## LiCdBi (F-43m)
GGA-PBEsol results
remark: without LO-TO splitting
highest phonon wavenumber at q = 0 (without LO–TO splitting): 219 cm^-1

## B33 NiTi (Cmcm), -1.5% biaxial strain in the (001) plane
r²SCAN results
remark: without LO-TO splitting
highest phonon wavenumber at q = 0 (without LO–TO splitting): 264 cm^-1

## rhombohedral MgCdHg3S5 (R3m, #160), under biaxial strain of -4.5% in the (10-10) plane, other dimensions fixed
PET-MAD-S 1.6 (machine-learned potential) results
remark: without LO-TO splitting
highest phonon wavenumber at q = 0 (without LO–TO splitting): 397 cm^-1

## tetragonal Si7C (I-42m, #121)
r²SCAN results
remark: without LO-TO splitting
highest phonon wavenumber at q = 0 (without LO–TO splitting): 692 cm^-1

## orthorhombic FeMn3B2 (Fmm2, #42), -1% isotropic strain within the (001) plane
GGA-PBEsol results
remark: without LO-TO splitting
highest phonon wavenumber at q = 0 (without LO–TO splitting): 631 cm^-1

## monoclinic Au4Zr2Se3S3 (Cm, #8)
r²SCAN results
remark: without LO-TO splitting
highest phonon wavenumber at q = 0 (without LO–TO splitting): 402 cm^-1

## tetragonal W2CuNi (P4/mmm, #123)
GGA-PBEsol results
remark: without LO-TO splitting
highest phonon wavenumber at q = 0 (without LO–TO splitting): 249 cm^-1

## monoclinic ordered Mg0.25Cd0.75S (C2/m, #12), constrained to the MgCd3Se4 lattice
GGA-PBEsol results
remark: without LO-TO splitting
highest phonon wavenumber at q = 0 (without LO–TO splitting): 250 cm^-1

## tetragonal MgSc2CSn (P4/mmm, #123)
r²SCAN results
remark: without LO-TO splitting
highest phonon wavenumber at q = 0 (without LO–TO splitting): 597 cm^-1

## Ga4AlBN6 (R3), +2% uniaxial strain along [0001], other dimensions held
GGA-PBEsol results
remark: without LO-TO splitting
highest phonon wavenumber at q = 0 (without LO–TO splitting): 757 cm^-1

## rhombohedral V3GaO6 (R3, #146)
r²SCAN results
remark: without LO-TO splitting
highest phonon wavenumber at q = 0 (without LO–TO splitting): 637 cm^-1

## CrRu2Zn (Fm-3m), at 10 GPa
HISS results
remark: without LO-TO splitting
highest phonon wavenumber at q = 0 (without LO–TO splitting): 277 cm^-1

## rhombohedral Rb2ZrCl6 (R-3, #148), +3.6% isotropic strain within the (11-20) plane
vdW-DF-cx results
remark: doubtful; without LO-TO splitting
highest phonon wavenumber at q = 0 (without LO–TO splitting): 327 cm^-1

## Si (Ia-3)
spline MEAM (force field) results
remark: without LO-TO splitting
highest phonon wavenumber at q = 0 (without LO–TO splitting): 575 cm^-1
experiment: Si (Fd-3m): highest zone-centre phonon = 520 cm⁻¹ (Raman scattering)

## HfTe2 (R-3m)
rVV10 results
remark: without LO-TO splitting
highest phonon wavenumber at q = 0 (without LO–TO splitting): 175 cm^-1

## tetragonal Y3Rh2Ag (P4/mmm, #123)
HSE results
remark: without LO-TO splitting
highest phonon wavenumber at q = 0 (without LO–TO splitting): 199 cm^-1

## NbWMo2Si8 (P4/mmm)
HISS results
remark: without LO-TO splitting
highest phonon wavenumber at q = 0 (without LO–TO splitting): 461 cm^-1

## monoclinic K2CaZrS4 (P2/m, #10)
HSE results
remark: without LO-TO splitting
highest phonon wavenumber at q = 0 (without LO–TO splitting): 312 cm^-1

## tetragonal Cu2AlBSe4 (I-4, #82), +3% [001] uniaxial strain, lateral dimensions fixed
HSE results
remark: without LO-TO splitting
highest phonon wavenumber at q = 0 (without LO–TO splitting): 547 cm^-1

## tetragonal AgCuHgSnS4 (I-4, #82), under biaxial strain of +1.5% in the (100) plane, other dimensions fixed
MACE-MPA-0 (machine-learned potential) results
remark: without LO-TO splitting
highest phonon wavenumber at q = 0 (without LO–TO splitting): 291 cm^-1

## orthorhombic Si3C (Imm2, #44), -3% isotropic strain within the (001) plane
CHGNet 0.3.0 (machine-learned potential) results
remark: without LO-TO splitting
highest phonon wavenumber at q = 0 (without LO–TO splitting): 846 cm^-1

## HfCrSi2C4 (P3m1), on the lattice of HfMoSi2C4
GGA-PBEsol results
remark: without LO-TO splitting
highest phonon wavenumber at q = 0 (without LO–TO splitting): 796 cm^-1

## SnS2 (R-3m), +1.6% biaxial strain in the (0001) plane
PET-MAD-S 1.6+D3(BJ) (machine-learned potential) results
remark: without LO-TO splitting
highest phonon wavenumber at q = 0 (without LO–TO splitting): 360 cm^-1
experiment: unstrained SnS2 (P-3m1): highest zone-centre phonon = 339 cm⁻¹ (single crystal, room-temperature far-infrared reflectivity)

## monoclinic AsSeI (P21/m, #11)
rVV10 results
remark: without LO-TO splitting
highest phonon wavenumber at q = 0 (without LO–TO splitting): 225 cm^-1

## trigonal NbSn3S8 (P-3m1, #164), at 0.5 GPa
LDA results
remark: without LO-TO splitting
highest phonon wavenumber at q = 0 (without LO–TO splitting): 341 cm^-1

## cubic ScCu4In (F-43m, #216)
PET-OMAD-S (machine-learned potential) results
remark: without LO-TO splitting
highest phonon wavenumber at q = 0 (without LO–TO splitting): 300 cm^-1

## rhombohedral Sr2AuCu (R3m, #160)
MACE-MPA-0 (machine-learned potential) results
remark: without LO-TO splitting
highest phonon wavenumber at q = 0 (without LO–TO splitting): 152 cm^-1

## rhombohedral Sr3LaY3O9 (R3, #146), constrained to the Ba3LaY3O9 lattice
r²SCAN results
remark: without LO-TO splitting
highest phonon wavenumber at q = 0 (without LO–TO splitting): 599 cm^-1

## trigonal SnGe2SeTe2 (P3m1, #156)
rVV10 results
remark: without LO-TO splitting
highest phonon wavenumber at q = 0 (without LO–TO splitting): 169 cm^-1

## tetragonal Mg2CdZnO4 (P-4m2, #115)
SevenNet-0 (machine-learned potential) results
remark: without LO-TO splitting
highest phonon wavenumber at q = 0 (without LO–TO splitting): 568 cm^-1

## wakefieldite (YVO4), under uniaxial strain of +0.5% in the [001] direction
r²SCAN results
remark: without LO-TO splitting
highest phonon wavenumber at q = 0 (without LO–TO splitting): 913 cm^-1
experiment: unstrained YVO4 (I41/amd): highest zone-centre phonon = 891.1 cm⁻¹ (Raman)

## tetragonal WPt2 (I4/mmm, #139)
HSE results
remark: without LO-TO splitting
highest phonon wavenumber at q = 0 (without LO–TO splitting): 184 cm^-1